First-principles data

Compound & Symmetry & Case & Method & Result & measured \\
\hline
Ti4Al2CN & P-3m1 & (10-10) surface, thickness t = 7.8 Å & DFT (LDA) & E_vac − E_F 3.87 eV & - \\
Li18SbAs5 & P-62m & - & AM05 & enthalpy of formation -0.65 eV/atom & - \\
Cs2Pb2Cl3Br3 & Amm2 & - & DFT-PBE & m_h* (harmonic average over directions) 0.274 m_e & - \\
In3Ga4P5As2 & Cm & neutral As on the Ga site (AsGa) (site 2 of 4), cell size N_atoms = 28 & DFT-r2SCAN & mean outward relaxation of the nearest neighbours around the defect 0.125 Å; largest displacement of a host atom 0.181 Å & - \\
B1 silver monochloride & - & - & DFT-PBE & volume per atom 22.0 Å3/atom & volume 21.33 Å³/atom (diffraction) \\
Sn3SiO8 & P2/m & - & MACE-MPA-0 (machine-learned potential) & K_0 196 GPa & - \\
vanadium monoboride & - & (001)-oriented film, ~9 Å thick, outermost V replaced by W & DFT-PBEsol & density of states within about 0.2 eV of the Fermi energy 0.554 states/eV per atom & - \\
HfTiSi4 & Amm2 & (010) surface, thickness t = 3.6 Å & DFT-PBE & average nearest-neighbor distance 2.440 Å; extent of the slab's atomic coordinates along the surface normal 4.662 Å; shortest interatomic contact 2.350 Å & - \\